Calculated properties

With PBEsol, we obtain for YAB (Al$_{3}$YB$_{4}$O$_{12}$) (at 16 GPa) (remark: doubtful) a hole mass (harmonic mean over directions) of 5.620 m_e.
With MACE-MPA-0 (machine-learned potential), we obtain for a 2D sheet of CrCoS$_{2}$Br$_{2}$ (-1% uniaxial strain along a shortest lattice vector) an energy relative to the unstrained cell of 0.697 meV/atom and a uniaxial stress, positive in tension of -0.857 N/m.
With r²SCAN, we obtain for tetragonal Ga$_{6}$AuCa in P4/mmm, no. 123 (-3% biaxial strain in the (001) plane) a volume of 19.2 Å³ per atom.
Calculations on Fe7Ni in Pmmm with OFR2 yield a net moment of 2.35 μB per atom.
With PBEsol+D3(BJ)+SOC, we obtain for tetragonal WGe$_{2}$ in I4/mmm, no. 139 (-2.4% biaxial strain in the (110) plane) a density of states within about 0.2 eV of the Fermi level of 0.229 states/eV per atom and a mean Fermi velocity of 4.336 10⁵ m/s.
With WC, we obtain for hexagonal V$_{2}$Sc in P6/mmm, no. 191 (+3% biaxial strain in the (0001) plane, other dimensions held) a density of states within about 0.2 eV of the Fermi level of 1.057 states/eV per atom and a mean Fermi velocity of 2.608 10⁵ m/s.
Calculations on monoclinic CdAu$_{2}$SiSe$_{3}$Te in Cm, no. 8 (at 0.5 GPa) with PBEsol yield a computed smallest direct gap of 0.160 eV.
With LDA, we obtain for rhombohedral C$_{3}$H$_{12}$AlN in R3m, no. 160 (+3.6% biaxial strain in the (11-20) plane) a mean electron mass of 1.76 electron masses.
Calculations on PbSi3 in P-4m2 with r²SCAN yield a bulk modulus of 70 GPa.
With HSE12s, we obtain for tetragonal CrMo$_{8}$ in I4/mmm, no. 139 (-1% biaxial strain in the (001) plane) a computed band gap of 0.00 eV.
Calculations on rhombohedral ordered In$_{0.75}$Ga$_{0.25}$Se$_{0.75}$S$_{0.25}$ in R3m, no. 160 (+3.6% shear strain between [11-20] and [0001]) with LDA yield a mean electron mass of 0.08 electron masses.
Calculations on tetragonal ordered Mg$_{0.4}$Zn$_{0.6}$S in I$\bar{4}$m2, no. 119 with PBEsol+D3(BJ) yield a mean electron mass of 0.20 electron masses.
With SOGGA, we obtain for trigonal In$_{2}$Ti$_{6}$N in P$\bar{3}$m1, no. 164 (at 1.5 GPa) a volume of 15.5 Å³ per atom.
Calculations on Hf4ZrAg5 in P4/mmm with LDA (remark: doubtful) yield a density of states within about 0.2 eV of the Fermi level of 0.989 states/eV per atom.
With HSE06, we obtain for monoclinic ordered Hf$_{2}$Zr$_{0.5}$Ti$_{0.5}$N$_{2}$O$_{3}$ in Cm, no. 8 (at 6 GPa) a computed smallest direct gap of 3.754 eV and a median energy of the optical transitions of 8.504 eV.
With r²SCAN, we obtain for SrCu2AsF8 in P-1 a spin polarisation near the Fermi level of -100 % and a largest spin moment on one atom of 0.427 μB.
With rev-vdW-DF2, we obtain for orthorhombic SnSe in Pnma, no. 62 (+3.38% shear strain between [010] and [001]) a mean electron mass of 0.15 electron masses.
Calculations on rhombohedral SbFeO$_{3}$ in R3c, no. 161 with CHGNet 0.3.0 (machine-learned potential) (remark: not the ground state) yield a bulk modulus of 67 GPa.
Calculations on orthorhombic Cu$_{6}$Co$_{3}$TiZr$_{2}$ in Fmmm, no. 69 (+0.8% biaxial strain in the (001) plane) with GAM yield a density of states within about 0.4 eV of the Fermi level of 0.376 states/eV per atom.
Calculations on monoclinic PbS$_{3}$ in P2$_{1}$/m, no. 11 (at 3 GPa) with HSE06 (remark: doubtful) yield a computed smallest direct gap of 0.293 eV.
Calculations on monoclinic MoZn$_{2}$O$_{4}$ in C2/c, no. 15 (-1.2% uniaxial strain along [010]) with HSE06 yield a computed smallest direct gap of 1.116 eV.
With HSE12s, we obtain for orthorhombic SmBaGe$_{2}$ in Cmcm, no. 63 a computed band gap of 0.00 eV.
With PBEsol, we obtain for Mn3FeNi4 in I4/mmm a density of 8.127 g/cm³, a mean distance to the nearest neighbour of 2.487 Å, a lattice constant a of 3.796 Å, a lattice constant c of 12.92 Å and a mean distance from the Fe site to its 12 nearest neighbours of 2.552 Å.
With r2SCAN+rVV10, we obtain for tetragonal MnLaO$_{3}$ in P4/mbm, no. 127 a net moment of 0.80 μB per atom.
Calculations on tetragonal ordered CoMoSi$_{1.5}$Ge$_{0.5}$ in P4mm, no. 99 with HSE06 yield a volume of 12.3 Å³ per atom.
When YbB12 (Fm-3m) is measured, the band gap is 0.01 eV (face-centered cubic, single crystal, four-probe dc resistance). Calculations on cubic YbB$_{12}$ in Fm$\bar{3}$m, no. 225 with HSE06 yield a computed band gap of 0.00 eV.
With r²SCAN, we obtain for monoclinic ZnCu$_{2}$SiS$_{3}$Te in Cc, no. 9 a mean electron mass of 0.24 electron masses.
Calculations on Ge7Si in P-4m2 with r²SCAN yield a lattice constant a of 3.992 Å, a lattice constant c of 11.24 Å, a density of 4.971 g/cm³, a mean distance to the nearest neighbour of 2.436 Å, a shortest distance from Si to its first shell of neighbours of 2.415 Å and a longest distance from Si to its first shell of neighbours of 2.415 Å.
Calculations on rhombohedral TaSe$_{2}$ in R$\bar{3}$m, no. 166 with RPA@r2SCAN (remark: doubtful: it includes the strain energy of another functional's geometry) yield an energy of formation of -0.86 eV per atom.
Calculations on orthorhombic C$_{4}$H$_{6}$I$_{2}$N$_{2}$Zn in Cmcm, no. 63 (at 4 GPa) with MS1 yield a mean electron mass of 1.41 electron masses.
With PBEsol+SOC, we obtain for trigonal Co$_{7}$Fe$_{2}$ in P$\bar{3}$1m, no. 162 a net moment of 1.80 μB per atom.
Measurements on unstrained Ti3Al (P63/mmc) find a band gap of 0 eV (metallic, no gap). With LDA, we obtain for Ti3Al in P63/mmc (-0.5% biaxial strain in the (11-20) plane) a computed band gap of 0.00 eV.